Computed values

[DFT-PBE] D1a MoNi4: N(E) within ~0.2 eV of EF = 1.026 states/eV per atom
[revPBE] PtSn4 [Ccce], -1% isotropic strain within the (001) plane: N(E) within ~0.2 eV of EF = 0.339 states/eV per atom, elastic strain energy = 1.402 meV atom⁻¹, mean in-plane normal stress in the tension-positive convention = -1.021 GPa
[DFT-PBEsol] LaYTi2O6 [P4/mmm], at 6 GPa: N(E) within ~0.2 eV of EF = 0.377 states/eV per atom
[optB88-vdW] MoTaS2Se2 [P-6m2], under +4.5% shear between [11-20] and [1-100]: N(E) within ~0.2 eV of EF = 0.452 states/eV per atom
[DFT-PBE] ordered Hf0.5Ti0.5GeSi [C2], under uniaxial strain of -1.6% in the [001] direction: N(E) within ~0.2 eV of EF = 0.346 states/eV per atom, elastic strain energy = 3.710 meV atom⁻¹, uniaxial stress (tension positive) = -4.445 GPa
[DFT-PBE] MoRuN [I-4m2], under 4 GPa pressure: N(E) within ~0.2 eV of EF = 0.813 states/eV per atom
[DFT-PBE] Rh2NiCu [Cm]: N(E) within ~0.2 eV of EF = 1.457 states/eV per atom, average band velocity magnitude at EF = 2.049 10⁵ m/s
[DFT-PBE] PtPdMn4 [R-3m] (remark: not the ground state): N(E) within ~0.2 eV of EF = 0.829 states/eV per atom, electron spin polarization in an energy window around EF = -59.21 %, largest on-site spin moment = 3.833 μ_B
[DFT-PBE] Pt3Te2, sheet, in-plane εxx = εyy = +2% (remark: doubtful): N(E) within ~0.2 eV of EF = 0.350 states/eV per atom
[PW91] Rh [Fm-3m]: N(E) within ~0.2 eV of EF = 1.322 states/eV per atom, average band velocity magnitude at EF = 6.077 10⁵ m/s
[DFT (r2SCAN)] TaFePb2Si2 [C2/m]: N(E) within ~0.2 eV of EF = 0.465 states/eV per atom, electron spin polarization in an energy window around EF = -16.34 %, largest on-site spin moment = 2.818 μ_B
[DFT-PBE] CuScO2 [P4/mmm]: N(E) within ~0.2 eV of EF = 0.310 states/eV per atom, average band velocity magnitude at EF = 5.069 10⁵ m/s
[DFT-PBE] ordered TiSe0.5S0.5 [Pmm2], (010) in-plane biaxial strain of +3.6%, no out-of-plane cell relaxation (remark: doubtful): N(E) within ~0.2 eV of EF = 0.263 states/eV per atom
[DFT-PBEsol] TiMoPt2Ni2 [C2/m], (001) in-plane biaxial strain of +2%, no out-of-plane cell relaxation: N(E) within ~0.2 eV of EF = 0.815 states/eV per atom
[DFT (r2SCAN)] rock-salt LaBi: N(E) within ~0.2 eV of EF = 0.085 states/eV per atom
[DFT-PBEsol] alpha-Ta, under uniaxial strain of +2.4% in the [110] direction: N(E) within ~0.2 eV of EF = 1.367 states/eV per atom, average band velocity magnitude at EF = 5.798 10⁵ m/s
[DFT (LDA)] Ni3Ga2Sn2 [Cm], under uniaxial strain of +2% in the [100] direction: N(E) within ~0.2 eV of EF = 0.445 states/eV per atom, elastic strain energy = 1.924 meV atom⁻¹, uniaxial stress (tension positive) = 2.307 GPa
[DFT-PBE] TaW3Ag [Cm], under 7.5 GPa pressure: N(E) within ~0.2 eV of EF = 0.627 states/eV per atom
[LDA (VWN)] KMnH3 [Pm-3m] (remark: doubtful): N(E) within ~0.2 eV of EF = 0.498 states/eV per atom, electron spin polarization in an energy window around EF = -69.39 %
[r2SCAN+rVV10] HgGeNP [P-6m2] (remark: doubtful: the k-mesh, or the interpolation on it, may be too coarse): N(E) within ~0.2 eV of EF = 0.815 states/eV per atom, average band velocity magnitude at EF = 3.243 10⁵ m/s
[r2SCAN+rVV10] ordered Ga2S1.5Te1.5 [C2/m]: N(E) within ~0.2 eV of EF = 0.219 states/eV per atom
[DFT-PBE] SrRuO3 [I4/mcm], +3% uniaxial strain along [110]: N(E) within ~0.2 eV of EF = 0.492 states/eV per atom, electron spin polarization in an energy window around EF = -31.06 %, largest on-site spin moment = 1.280 μ_B, elastic strain energy = 7.303 meV atom⁻¹, uniaxial stress (tension positive) = 6.078 GPa [expt.: unstrained SrRuO3 (Pnma): ordered moment = 1.4 μB (for Ru, neutron powder diffraction)]
[DFT-PBE] Ni2HfMnO6 [R3], on the lattice of Ni2HfTiO6: N(E) within ~0.2 eV of EF = 1.056 states/eV per atom, largest on-site spin moment = 0.000 μ_B
[rSCAN] RuIrSi4 [R-3m]: N(E) within ~0.2 eV of EF = 0.374 states/eV per atom